Simulation summary

- Ba₂ZrTiO₆ (space group Fm-3m), +1.6% biaxial strain in the (110) plane: HSE06 calculated band gap 3.75 eV [observed: unstrained Ba2ZrTiO6 (alloy, Pm-3m): band gap 3.3 eV (diffuse reflectance)]
- YGaAlN₃ (space group P3m1), on the lattice of InGaAlN3: HSE06 calculated band gap 3.02 eV
- PF4Br (space group P4/nmm), on the lattice of PF4I: HSE06@PBE calculated band gap 3.61 eV
- Nb₃Sn (space group P6₃/mmc): r2SCAN calculated band gap 0.00 eV [observed: Nb3Sn (phase not stated): band gap 0 eV (a metal, no gap)]